Simulation summary

formula, space group, system, theory, calculated largest gap near EF [eV], calculated HOMO-LUMO energy gap ΔEHL [eV], experiment
GaAl4P2As3, "R3m, rhombohedral", "substitutional Si impurity at the Ga site (Si_{Ga}), 1 out of 4", HSE06, 1.779, 0.000, -
BaMgF4, Cmc21, -, PBEsol+D3, 6.834, 6.834, optical gap = 9.5 eV (absorption onset from transmission and excitation spectra)
HgZn5Se6, P1, -, vdW-DF2, 0.466, 0.466, -
zinc-blende beryllium selenide, "F-43m, cubic", "substitutional C impurity at the Be site (C_{Be}), 1 out of 27", PBEsol, 0.903, 0.903, "undoped BeSe (adamantine, F-43m): band gap = 4.3 eV (300 K)"
Ga3AlP2Sb2, "Pmm2, orthorhombic", "substitutional Hg impurity at the Ga site (Hg_{Ga}) (site 2 of 3), 8.33% Hg-doped", HSE06, 0.459, 0.000, -
Ga2AlPSb2, "I-4m2, tetragonal", "neutral Sb antisite on the Ga site (Sb_{Ga}), supercell size: 30 atoms", GW (G₀W₀@r²SCAN), 0.667, 0.667, -
In7P3As3Sb, Imm2, "neutral Sb-on-P antisite (site 2 of 3), 28-atom cell", HSE06, 0.537, 0.537, -
chalcopyrite-type CuPN2, -, -, HSE06, 3.334, 3.334, -